Computed values

Crystal, Symmetry, System, experiment, Theory, Remark, Result
B2NP, P3m1, -, -, SevenNet-0 (machine-learned potential), -, elastic stiffness coefficient c44 85.87 GPa
Sn8Ag3Au5, P-3m1, -, -, PET-OMat-S (machine-learned potential), -, elastic stiffness coefficient c44 20.10 GPa; ν_VRH 0.393; longitudinal sound speed in the polycrystalline material 2.933 km s⁻¹; transverse wave speed cT in a polycrystalline solid 1.233 km s⁻¹; elastic Debye temperature θD 143.9 K
Al8Cu4Sc, I4/mmm, -, -, PET-MAD-S 1.6 (machine-learned potential), -, elastic stiffness coefficient c44 51.45 GPa; ν_VRH 0.271; longitudinal sound speed in the polycrystalline material 6.245 km s⁻¹; transverse wave speed cT in a polycrystalline solid 3.500 km s⁻¹; elastic Debye temperature θD 475.4 K
ordered In0.2Al0.8P, R3m, -, -, GFN1-xTB (tight binding), -, elastic stiffness coefficient c44 29.10 GPa; ν_VRH 0.294; empirically estimated Vickers hardness 4.996 GPa; longitudinal sound speed in the polycrystalline material 6.374 km s⁻¹; transverse wave speed cT in a polycrystalline solid 3.444 km s⁻¹; elastic Debye temperature θD 405.5 K
Co2Fe3V3, P-4m2, -, -, PET-OMat-S (machine-learned potential), -, elastic stiffness coefficient c44 98.23 GPa; ν_VRH 0.318; longitudinal sound speed in the polycrystalline material 6.248 km s⁻¹; transverse wave speed cT in a polycrystalline solid 3.230 km s⁻¹; elastic Debye temperature θD 472.4 K
Fe2BiTiO6, R3, -, -, SevenNet-0 (machine-learned potential), not the ground state, elastic stiffness coefficient c44 30.08 GPa
ordered Ga0.5In0.5As0.5Sb0.5, R3m, -, -, DFT (LDA), -, elastic stiffness coefficient c44 26.81 GPa
hcp Fe, P63/mmc, -, "Fe (Im-3m): Poisson's ratio 0.293 (293 K), longitudinal speed of sound 5900 m/s, or 5.9 km/s (typical value), transverse speed of sound 3.224 km/s (293 K, soft iron); Fe (α, bcc, Im-3m): Debye temperature 467 K", PET-OMat-S (machine-learned potential), -, elastic stiffness coefficient c44 107.8 GPa; ν_VRH 0.239; longitudinal sound speed in the polycrystalline material 6.461 km s⁻¹; transverse wave speed cT in a polycrystalline solid 3.784 km s⁻¹; elastic Debye temperature θD 575.9 K
ordered HgS0.5Se0.5, P-4m2, -, -, DFT-PBE, doubtful, elastic stiffness coefficient c44 20.40 GPa; ν_VRH 0.367; longitudinal sound speed in the polycrystalline material 2.960 km s⁻¹; transverse wave speed cT in a polycrystalline solid 1.356 km s⁻¹; elastic Debye temperature θD 148.3 K
Cd2PI, P3m1, -, -, DFT-PBEsol, -, elastic stiffness coefficient c44 2.18 GPa; ν_VRH 0.373
Zr3Si3N8, R-3m, -, -, PET-OMat-S (machine-learned potential), -, elastic stiffness coefficient c44 52.35 GPa; ν_VRH 0.367; longitudinal sound speed in the polycrystalline material 7.627 km s⁻¹; transverse wave speed cT in a polycrystalline solid 3.497 km s⁻¹; elastic Debye temperature θD 525.8 K
fluorite-type LaH2, Fm-3m, -, "Debye temperature 348 K (calorimetric, low-temperature heat capacity)", DFT-PBE, -, elastic stiffness coefficient c44 47.22 GPa; ν_VRH 0.272; longitudinal sound speed in the polycrystalline material 4.553 km s⁻¹; transverse wave speed cT in a polycrystalline solid 2.549 km s⁻¹; elastic Debye temperature θD 341.9 K
NbZrHfN3, P3m1, -, -, PET-OMAD-S (machine-learned potential), -, elastic stiffness coefficient c44 197.0 GPa; ν_VRH 0.271; longitudinal sound speed in the polycrystalline material 6.690 km s⁻¹; transverse wave speed cT in a polycrystalline solid 3.752 km s⁻¹; elastic Debye temperature θD 555.4 K
ScYN2, P4/mmm, -, -, DFT (LDA), -, elastic stiffness coefficient c44 146.4 GPa; ν_VRH 0.200; longitudinal sound speed in the polycrystalline material 8.605 km s⁻¹; transverse wave speed cT in a polycrystalline solid 5.269 km s⁻¹; elastic Debye temperature θD 747.0 K
AgAl3, Pm-3m, constrained to the Pt3Ag lattice, -, DFT-PBE, -, elastic stiffness coefficient c44 20.13 GPa; ν_VRH 0.371; longitudinal sound speed in the polycrystalline material 5.414 km s⁻¹; transverse wave speed cT in a polycrystalline solid 2.454 km s⁻¹; elastic Debye temperature θD 326.8 K
ordered In0.5Sc0.25Al0.25N, P3m1, -, -, PET-MAD-S 1.6 (machine-learned potential), -, elastic stiffness coefficient c44 54.83 GPa